Simulation summary

Sr₄AlGa₅ (space group Amm2, #38) | r2SCAN | electronic density of states near the Fermi level (within about 0.4 eV) 0.530 states/eV per atom | G_H 28.65 GPa | isotropic Young's modulus in the Voigt–Reuss–Hill (VRH) scheme 69.18 GPa | VRH Poisson's ratio 0.207 | aggregate compressional wave velocity V_P 4.261 km/s | transverse wave speed c_T in a polycrystalline solid 2.589 km/s
BaNi₄Ga₆ (space group P6̄m2, #187), neutral vacancy on the Ga sublattice (12-fold site), simulation box of 33 atoms | HISS | electronic density of states near the Fermi level (within about 0.4 eV) 0.328 states/eV per atom
LuPdAl (space group P31m, #157), Ag replacing Pd (6-fold site), 1 out of 9 | r2SCAN | electronic density of states near the Fermi level (within about 0.4 eV) 0.557 states/eV per atom
Ni3Sn-type Ni₃In, vanadium replacing In, 25% V substitution | optB88-vdW (remark: doubtful: the average over energy may be far from the value at the Fermi level itself, and can even change the other way) | electronic density of states near the Fermi level (within about 0.4 eV) 1.060 states/eV per atom
Pt5Ag6 (space group Cm), Al substituting for Pt (next to 8 Ag and 4 Pt), 1 in 15 | PBEsol | electronic density of states near the Fermi level (within about 0.4 eV) 0.505 states/eV per atom
Yb₂Au₂Pb (space group P4/mbm, #127) | r2SCAN (remark: doubtful: the average over energy may be far from the value at the Fermi level itself, and can even change the other way) | electronic density of states near the Fermi level (within about 0.4 eV) 4.596 states/eV per atom
TiMo₃S₄Se₄ (space group P3m1, #156), neutral vacancy on the Se sublattice (site 1 of 4), simulation box of 36 atoms | GFN1-xTB (tight binding) (remark: doubtful: it relaxed to a cell whose proportions differ from the given one's by over 8%) | electronic density of states near the Fermi level (within about 0.4 eV) 0.308 states/eV per atom
Mo5Cr4 (space group I4/mmm), neutral Cr vacancy, 27-atom cell | HSE06 (remark: doubtful) | electronic density of states near the Fermi level (within about 0.4 eV) 0.537 states/eV per atom
Zr₂AlC (space group Cmcm, #63) | r²SCAN+D3(BJ)-ATM+SOC | electronic density of states near the Fermi level (within about 0.4 eV) 0.351 states/eV per atom
InAlBSb3 (space group Cm) | BEEF-vdW | electronic density of states near the Fermi level (within about 0.4 eV) 0.070 states/eV per atom
RhPd₂Cu₅ (space group Fmmm, #69), Zn replacing Rh, 1 out of 4 | PBEsol | electronic density of states near the Fermi level (within about 0.4 eV) 0.731 states/eV per atom
Nb₂Ti₃C₅ (space group R3̄m, #166), neutral vacancy on the C sublattice (site 2 of 3), simulation box of 40 atoms | BEEF-vdW | electronic density of states near the Fermi level (within about 0.4 eV) 0.306 states/eV per atom
V₅GaGe₂ (space group C2/c, #15), neutral Ge antisite on the vanadium site (6-fold site), simulation box of 32 atoms | HISS | electronic density of states near the Fermi level (within about 0.4 eV) 0.478 states/eV per atom
HfTi₂N (space group Cmmm, #65), Si replacing Ti, 1 out of 18 | r2SCAN | electronic density of states near the Fermi level (within about 0.4 eV) 0.534 states/eV per atom
C38-type manganese aluminum germanide | HSE06 | electronic density of states near the Fermi level (within about 0.4 eV) 0.287 states/eV per atom | spin polarisation near the Fermi level -16.28 % | max. atomic spin moment m_s 3.874 μB; vs lab value: ordered moment 1.4 μB (powder, for Mn, neutron diffraction)
Sn₇Ge₄Si (space group P3m1, #156), neutral vacancy on the Sn sublattice (site 7 of 7), simulation box of 36 atoms | r2SCAN | electronic density of states near the Fermi level (within about 0.4 eV) 0.252 states/eV per atom
ZrPdIn₂ (space group P4/mmm, #123), Cd replacing In, 1 out of 16 | PBEsol | electronic density of states near the Fermi level (within about 0.4 eV) 0.472 states/eV per atom
WSn₃S₄Se₄ (space group Cm, #8), neutral vacancy on the Se sublattice (site 3 of 3), simulation box of 24 atoms | r²SCAN-L | electronic density of states near the Fermi level (within about 0.4 eV) 0.389 states/eV per atom
Sc₃Cu₇Zn₂ (space group C2/m, #12) | HISS | electronic density of states near the Fermi level (within about 0.4 eV) 0.467 states/eV per atom
La₂IrSn₈ (space group Cmmm, #65) | r²SCAN+SOC | electronic density of states near the Fermi level (within about 0.4 eV) 0.401 states/eV per atom
Ti₂CrCN₂ (space group I4mm, #107), neutral vacancy on the Cr sublattice, simulation box of 30 atoms | HSE06 (remark: not the ground state) | electronic density of states near the Fermi level (within about 0.4 eV) 0.095 states/eV per atom | spin polarisation near the Fermi level -48.64 % | net μ_spin per cell 11.11 μB | max. atomic spin moment m_s 2.485 μB
Y₄InS₂ (space group P2₁/m, #11), neutral S self-interstitial, simulation box of 28 atoms | BEEF-vdW | electronic density of states near the Fermi level (within about 0.4 eV) 0.600 states/eV per atom
NaRuBi₂O₆ (space group R3, #146) | MS0 | electronic density of states near the Fermi level (within about 0.4 eV) 0.466 states/eV per atom
Zr₄RhCu₃ (space group R3̄m, #166), Au replacing Rh, 1 out of 4 | HSE06 | electronic density of states near the Fermi level (within about 0.4 eV) 0.700 states/eV per atom